First-principles data

[DFT-PBEsol] rhombohedral ordered CoGe₀.₆₂₅Si₀.₃₇₅ [No. 146], [0001]–[11̄00] shear strain: +6.75%: mean density of states in a window of roughly ±0.4 eV centred on EF = 0.470 states/eV per atom
[DFT-PBEsol] ZrN [P-6m2]: mean density of states in a window of roughly ±0.2 eV centred on EF = 0.742 states/eV per atom, energy relative to the P63/mmc phase = 352.8 meV atom⁻¹
[PW91] AlB2-type MgB₂, P = 6 GPa: mean density of states in a window of roughly ±0.2 eV centred on EF = 0.230 states/eV per atom, mean Fermi velocity ⟨vF⟩ = 8.402 10⁵ m/s, isotropically averaged Drude plasma energy = 7.159 eV, ab-plane unscreened plasma frequency = 7.233 eV, ħω_p,c = 7.010 eV, direction-averaged resistivity scaling figure of merit (ρ0λ) = 8.852 10⁻¹⁶ Ω m²; vs observed: MgB2 (P6/mmm): plasma energy = 6.3 eV (roughly, along c, from the spectral weight below 1.7 eV, at room temperature, by ellipsometry and reflectivity, on a single crystal); MgB2 (P6/mmm) at ambient pressure: plasma energy = 6.3 eV (in the basal plane, 295 K, ellipsometry and reflectivity)
[DFT (r2SCAN)] Hf3SnO8 [P-4m2]: density ρ = 9.757 g/cm³, nearest-neighbor distance averaged over all atoms = 2.040 angstrom, lattice parameter along the a axis = 3.561 angstrom, lattice constant c = 10.50 angstrom, avg. NN distance at the Sn site (4 neighbors) = 2.046 angstrom
[PW91] orthorhombic HfGeO₄ [No. 65]: effective mass of electrons = 0.34 m_0
[DFT (r2SCAN)] cubic Ru₃Ge [No. 221]: computed band gap = 0.00 eV
[DFT-PBEsol] AlB2-type ZrB₂ [No. 191]: V/N = 10.1 Å^3/atom; vs observed: volume = 10.18 Å³/atom (diffraction)
[hybrid DFT (HSE06)] Janus SnSSe: computed direct band gap = 2.224 eV
[vdW-DF2] tetragonal HgPbS₂ [No. 123]: mean density of states in a window of roughly ±0.2 eV centred on EF = 0.238 states/eV per atom, mean Fermi velocity ⟨vF⟩ = 5.124 10⁵ m/s, isotropic shear modulus μ (Hill approximation) = 22.05 GPa, Young's modulus (Voigt–Reuss–Hill average) = 57.37 GPa, elastic modulus C11 = 77.20 GPa, elastic modulus C12 = 40.25 GPa
[DFT-PBEsol] rutile ZnF2 [P42/mnm]: incompressibility = 110 GPa; vs observed: bulk modulus = 105 GPa
[SevenNet-l3i5 (machine-learned potential)] tetragonal Sr₂ZrPbO₆ [No. 123]: isotropic shear modulus μ (Hill approximation) = 68.24 GPa, Young's modulus (Voigt–Reuss–Hill average) = 174.7 GPa, elastic modulus C11 = 221.2 GPa, elastic modulus C12 = 104.8 GPa, elastic modulus C13 = 71.21 GPa, elastic modulus C33 = 252.5 GPa
[DFT-PBEsol] monoclinic In₃GaAl₂N₆ [No. 8], +2.4% (001) biaxial strain, out-of-plane dimension fixed: mh* (harmonic average over directions) = 0.317 m_0, strain energy Es = 15.82 meV atom⁻¹, mean in-plane stress σ∥ (positive = tensile) = 7.908 GPa
[DFT (LDA)] CsGeI3 [R3m] (remark: doubtful): V/N = 37.8 Å^3/atom; vs observed: volume = 42.79 Å³/atom (293 K, diffraction)
[DFT-PBE] cubic LaMnO₃, P = 3 GPa: total magnetic moment per atom = 0.73 μB per atom
[DFT-PBE] cubic AuAg [No. 221]: V/N = 18.1 Å^3/atom
[revPBE] hexagonal CuAl₂SiO₆ [No. 187], P = 3 GPa: V/N = 10.4 Å^3/atom
[mBJ] rhombohedral MnGeO₃ [No. 161], P = 7.5 GPa (remark: not the ground state): maximum atom-resolved spin moment = 4.533 μ_B; vs observed: MnGeO3 (orthopyroxene (enstatite type), Pbca) at ambient pressure: ordered moment = 4.04 μB (for Mn, 4.2 K, second Mn sublattice, neutron diffraction)
[mBJ] orthorhombic Sc₃TaO₇ [No. 20], (010) plane strained biaxially by +0.8%: computed band gap = 4.61 eV
[DFT-PBE] tetragonal LaSiGeTaO₈ [No. 119], (100) plane strained biaxially by -1.5%: mh* (harmonic average over directions) = 4.249 m_0, strain energy Es = 7.676 meV atom⁻¹, mean in-plane stress σ∥ (positive = tensile) = -6.685 GPa
[DFT-PBE] orthorhombic FeRhC [No. 62]: maximum atom-resolved spin moment = 1.190 μ_B
[WC] trigonal ZnAl₂ [No. 164], (0001) plane strained biaxially by -1%: mean density of states in a window of roughly ±0.2 eV centred on EF = 0.354 states/eV per atom, mean Fermi velocity ⟨vF⟩ = 12.69 10⁵ m/s
[PBEsol+U] BaCaZr2O6 [Fm-3m] (remark: doubtful): mh* (harmonic average over directions) = 1.240 m_0
[DFT-PBEsol] cubic Ni [No. 227]: mean density of states in a window of roughly ±0.2 eV centred on EF = 1.990 states/eV per atom, spin polarization near the Fermi level = -60.70 %, maximum atom-resolved spin moment = 0.531 μ_B; vs observed: Ni (fcc, Fm-3m): ordered moment = 0.6 μB (for Ni, 0 K, neutron diffraction)
[DFT-PBEsol] monoclinic Ag₂ZnC₄N₄S₄ [No. 15], uniaxial [100] strain of -0.75%: maximum first-shell bond length around carbon = 1.178 angstrom, mean transverse normal strain = 0.352 %